## LaScGa₂ in P4/mmm, No. 123
PET-OMat-S (machine-learned potential) results
ΔEf: -0.58 eV atom⁻¹

## AuNiP in P4/nmm
WC results
remark: doubtful: it includes the strain energy of another functional's geometry
ΔEf: -0.11 eV atom⁻¹

## GaP in P4₂/mnm, No. 136
r2SCAN results
ΔEf: -0.43 eV atom⁻¹
measured: GaP (F-43m): formation enthalpy -103.2 kJ/mol (298 K, tin solution calorimetry)

## TiWSSe₃ in P3m1, No. 156
RPA@r²SCAN results
ΔEf: -0.82 eV atom⁻¹

## ZrSe₃ in P2₁/m, No. 11
r²SCAN+D3(BJ) results
ΔEf: -1.25 eV atom⁻¹

## InGaNSb in R3m, No. 160
PET-MAD-S 1.6 (machine-learned potential) results
remark: doubtful: it relaxed to a cell whose proportions differ from the given one's by over 8%
ΔEf: 0.03 eV atom⁻¹

## HfPt₂Se₅Te in Cm, No. 8
r²SCAN+rVV10 results
ΔEf: -0.73 eV atom⁻¹

## Nb₇Ge in Pm-3, No. 200
PET-OMat-S (machine-learned potential) results
ΔEf: -0.11 eV atom⁻¹

## Ca₂PtAu in P4/mmm, No. 123
SCAN results
ΔEf: -0.98 eV atom⁻¹

## Ti₄Mo₃Rh in Pmmm, No. 47
BEEF-vdW results
remark: doubtful: it includes the strain energy of another functional's geometry
ΔEf: -0.28 eV atom⁻¹

## Ta₃Ga in Pm-3n, No. 223
SevenNet-0 (machine-learned potential) results
ΔEf: -0.16 eV atom⁻¹

## Bi₂GeS in I-42d, No. 122
PBEsol+D3(BJ) results
remark: doubtful: it includes the strain energy of another functional's geometry
ΔEf: 0.25 eV atom⁻¹

## Sr₂CaSe₃ in P-3m1, No. 164
PBEsol results
ΔEf: -2.05 eV atom⁻¹

## Ba2CaPbTe4 in P2/m
LDA results
ΔEf: -1.38 eV atom⁻¹

## TaSiP₂ in Amm2, No. 38
rVV10 results
ΔEf: -0.23 eV atom⁻¹

## Mg2HgZnTe4 in P-4m2
BEEF-vdW results
ΔEf: -0.56 eV atom⁻¹